{"compound": "C15 GdRh₂", "method": "LDA", "net magnetization [μB per atom]": 2.34, "observed": "saturation moment per atom 2.343 μB (magnetisation in fields up to 50 kOe)"}
{"compound": "BaAl₄Se₇", "space_group": "Pc, No. 7", "method": "vdW-DF2", "E_form [eV per atom]": -1.24}
{"compound": "monoclinic potassium chlorate", "method": "r2SCAN0", "computed smallest valence-to-conduction band separation at the same k-point [eV]": 8.44, "observed": "band gap 8.0 eV (reflection and photoemission yield spectra)"}
{"compound": "Pb₇Bi₄Se₁₃", "space_group": "C2/m, No. 12", "method": "r2SCAN+D4", "E_form [eV per atom]": -0.57}
{"compound": "chalcopyrite zinc germanium arsenide", "method": "OFR2", "unit-cell parameter a [Å]": 5.639, "unit-cell edge length c [Å]": 11.145, "observed": "a = 5.672, c = 11.153 Å (chalcopyrite, 298 K)"}
{"compound": "GdPd", "space_group": "Cmcm, No. 63", "method": "revPBE+D3", "m_spin(Gd) [μB]": 6.97}
{"compound": "double perovskite Ca₂AlTaO₆", "method": "PBE0", "computed smallest valence-to-conduction band separation at the same k-point [eV]": 6.77}
{"compound": "phosphoric acid", "space_group": "P2₁/c, No. 14", "method": "BEEF-vdW", "E_form [eV per atom]": -1.46, "observed": "formation enthalpy -1278 kJ/mol, or -1.656 eV/atom"}
{"compound": "ZnMn2O4", "space_group": "I41/amd", "method": "HSEsol", "computed smallest valence-to-conduction band separation at the same k-point [eV]": 3.10, "observed": "band gap 1.7 eV (spinel, p-type)"}
{"compound": "indium(I) iodide", "space_group": "Cmcm, No. 63", "method": "HSE06+D3", "remark": "of the electrons alone, at long wavelengths", "refractive index": 3.08, "optical anisotropy Δn": 0.329}
{"compound": "NaBrO3", "space_group": "P213", "method": "LDA", "unit-cell parameter a [Å]": 6.492, "observed": "a = 6.72 Å (G0_1 (NaClO3 type), diffraction)"}
{"compound": "C15 YFe₂", "space_group": "Fd-3m, No. 227", "method": "r²SCAN", "E_form [eV per atom]": 0.04}
{"compound": "triclinic CuWO4", "space_group": "P-1", "method": "PBE0", "m_spin(Cu) [μB]": 0.77, "observed": "ordered moment 0.67 μB (triclinic cuproscheelite, for Cu)"}
{"compound": "Heusler Co₂TiSi", "method": "r²SCAN", "average volume per atom [Å^3/atom]": 11.7}
{"compound": "ScAu", "space_group": "Pm-3m", "method": "optB88-vdW", "E_form [eV per atom]": -0.88, "observed": "formation enthalpy -152 kJ/mol"}
{"compound": "alpha-quartz-type gallium arsenate", "method": "r2SCAN0", "computed smallest valence-to-conduction band separation at the same k-point [eV]": 6.89}